Compound & Symmetry & System & measured & Theory & Remark & Result \\
\hline
MgNiCr$_{4}$O$_{8}$ & F$\bar{4}$3m, no. 216 & - & - & rigid-ion Morse (force field) & - & polycrystalline longitudinal sound velocity 7.787 km s⁻¹; polycrystalline shear wave velocity 3.942 km s⁻¹; θ$_{D}$ from the mean sound velocity 600.4 K \\
CsCl-type ZrRu & - & - & volume = 17.21 Å³/atom (diffraction) & DFT (LDA) & - & cell volume per atom 16.6 Å³ per atom \\
Y6InC2Pb & P4/mmm & - & - & DFT (LDA) & - & formation enthalpy -0.65 eV atom⁻¹ \\
HfZr$_{2}$SiO$_{8}$ & P$\bar{4}$2m, no. 111 & at 7.5 GPa & - & DFT-PBE & - & computed energy band gap 4.04 eV \\
Au2CuSn3 & R-3c & - & - & DFT-r2SCAN & - & cell volume per atom 21.6 Å³ per atom \\
ZrWO$_{5}$ & Pmn2$_{1}$, no. 31 & - & - & DFT-PBE & - & formation enthalpy -2.63 eV atom⁻¹ \\
beta-NbNO & - & - & volume = 10.65 Å³/atom (diffraction) & MACE-MPA-0 (machine-learned potential) & - & cell volume per atom 11.1 Å³ per atom \\
NaAuTe & P63/mmc & -1% uniaxial strain along [0001] & unstrained NaAuTe (P63/mmc): volume = 25.54 Å³/atom (diffraction) & MACE-MPA-0 (machine-learned potential) & - & cell volume per atom 27.8 Å³ per atom \\
GeSiS$_{2}$Se$_{2}$ & P1, no. 1 & ordered, space group P1, 67% unlike pairs & - & DFT-r2SCAN & - & cell volume per atom 25.3 Å³ per atom \\
aluminium antimonide (AlSb) & - & - & shear modulus = 33 GPa (polycrystal, 298 K), Young's modulus = 83 GPa (polycrystal, 298 K), C11 = 89.39 GPa (sphalerite, 300 K, ultrasonic wave propagation), C12 = 43.4 GPa (single crystal, 300 K), C44 = 40.76 GPa (zinc blende, 300 K) & DFT-PBEsol & - & arithmetic mean of the Voigt and Reuss shear moduli 29.53 GPa; VRH-averaged elastic modulus E 74.99 GPa; second-order elastic constant C$_{11}$ 81.55 GPa; second-order elastic constant C$_{12}$ 40.63 GPa; second-order elastic constant C$_{44}$ 37.76 GPa \\
NaLiNbSe$_{2}$ & P3m1, no. 156 & - & - & DFT (LDA) & doubtful: it includes the strain energy of another functional's geometry & formation enthalpy -0.72 eV atom⁻¹ \\
CuAu-type NiPt & - & ferromagnetic (100) sheets with alternating magnetization & Ni0.5Pt0.5 (alloy, Fm-3m): ordered moment = 0.28 μB (for Ni, magnetic diffuse neutron scattering) & DFT (LDA) & - & DOS near E$_{F}$ (about ±0.4 eV) 1.711 states/eV per atom; max. atomic spin moment m$_{s}$ 0.001 μ_B \\